First-principles data

TeCl2 (space group P42/mnm) / rev-vdW-DF2 / hole conductivity effective mass (directional harmonic mean): 1.251 mₑ
CuFeTa₂O₇ (space group C2, #5) / TPSS (remark: doubtful: it includes the strain energy of another functional's geometry) / formation energy from the elements: -2.00 eV/atom
ordered Sn₀.₁₂₅Si₀.₈₇₅C (space group Cm, #8) / r2SCAN meta-GGA / mean atomic volume: 11.0 Å3/atom
Ta2Si (space group I4/mcm), +2% biaxial strain in the (100) plane, other dimensions held / DFT-LDA / lowest optical-branch frequency at the BZ center (negative for an imaginary mode): 97.56 cm⁻¹
layered hexagonal ScN / r2SCAN meta-GGA / lowest optical-branch frequency at the BZ center (negative for an imaginary mode): 260.9 cm⁻¹ / average high-frequency dielectric constant: 6.968 / long-wavelength index of refraction (isotropic average): 2.640 [measured: ScN (Fm-3m): electronic permittivity = 8.3 (film, spectroscopic ellipsometry), refractive index = 2.46]
B₂PN, isolated sheet, -1.6% uniaxial strain along the shortest lattice vector / DFT (PBE) / hole conductivity effective mass (directional harmonic mean): 0.300 mₑ / ΔE vs. the undeformed cell: 5.074 meV/atom / 2D uniaxial stress σ (positive in tension): -2.749 N/m
Cu3TeS3Cl (space group R3m), +2% biaxial strain in the (0001) plane / DFT (PBEsol) (remark: doubtful) / hole conductivity effective mass (directional harmonic mean): 0.665 mₑ
HfZrO4 (space group Pmn21), at 2 GPa / DFT (PBE) / hole conductivity effective mass (directional harmonic mean): 2.013 mₑ
In₆N₅P (space group P3m1, #156) / PET-OMAD-S (machine-learned potential) / polycrystalline shear modulus in the Voigt-Reuss-Hill approximation: 40.72 GPa / modulus of elasticity (Hill average): 109.0 GPa / elastic modulus C11: 166.9 GPa / elastic modulus C12: 91.44 GPa / elastic modulus C13: 75.49 GPa / elastic modulus C33: 196.6 GPa
bulk Janus 3R-MoSSe, -1% isotropic strain within the (0001) plane / SevenNet-0+D3(BJ) (machine-learned potential) / ΔE vs. the undeformed cell: 2.633 meV/atom / average of the two in-plane principal stresses (tension taken as positive): -2.328 GPa
ScGaN2 (space group P-4m2) / PET-MAD-S 1.6 (machine-learned potential) / formation energy from the elements: -1.20 eV/atom
Mg2ZnO3 (space group P-3m1), -2.4% biaxial strain in the (0001) plane, other dimensions held / HSE06@PBE / calculated smallest direct gap: 5.436 eV
ScYAl₂O₆ (space group R32, #155) / DFT (PBEsol) / mean atomic volume: 9.7 Å3/atom
AuSbTe₂ (space group R3m, #160), -4.5% isotropic strain within the (112̄0) plane / DFT (PBEsol) / calculated bandgap energy: 0.00 eV
Li₂BiNbO₆ (space group P4/m, #83) / r2SCAN+SOC / mean atomic volume: 12.0 Å3/atom
ReSeTe (space group P6̄m2, #187), with the lattice vectors of WSeTe / DFT (PBE) / net spin moment: 0.08 μB per atom